Computed values

crystal; symmetry; case; experiment; functional; remark; result
MoWS4; P-6m2; substitutional vanadium on the molybdenum site, 25% V substitution; undoped MoWS4 (alloy, P63/mmc): band gap 1.4 eV (photoluminescence at ambient conditions); PBEsol; -; "theoretical widest band gap in the vicinity of the Fermi level 0.647 eV; theoretical gap between the highest occupied and lowest unoccupied levels 0.000 eV"
Nb; -; film with its surfaces parallel to the (001) planes, approx. thickness 10 Å, Ti instead of the outermost Nb; -; LDA; -; density of states N(E) averaged over approximately EF ± 0.2 eV 1.306 states/eV per atom
Pt2GeCO2; Pc; substitutional nitrogen on the oxygen site (3-fold site), 1-in-8 replacement; -; PBEsol; -; "unit-cell edge length a 5.232 Å; unit-cell parameter b 5.450 Å; unit-cell edge length c 5.331 Å; relative change in mean atomic volume 0.536 %"
Sb2Te3; -; neutral Te-on-Sb antisite in a sheet, 35-atom cell; -; PBE; -; electron work function 4.19 eV
NiSe2; Pa-3; neutral nickel vacancy defect, Ni-rich case, periodic cell with 24 atoms; -; PBE; doubtful: it includes the strain energy of another functional's geometry; E_form 0.78 eV
Ti4HfN5; I4/m; -; -; r2SCAN; -; theoretical band-gap energy 0.00 eV
MoW2N3; P3m1; neutral nitrogen vacancy defect (site 5 of 6), 48 atoms/cell; -; PBE; -; density of states N(E) averaged over approximately EF ± 0.4 eV 0.689 states/eV per atom
ZnTe; -; film with its surfaces parallel to the (10-10) planes, approx. thickness 11 Å, S instead of the outermost Te; -; PBEsol; -; "avg. NN distance rNN 2.445 Å; vertical height h between the lowest and highest atoms 8.026 Å; substituent–host nearest-neighbor distance in the film 2.218 Å"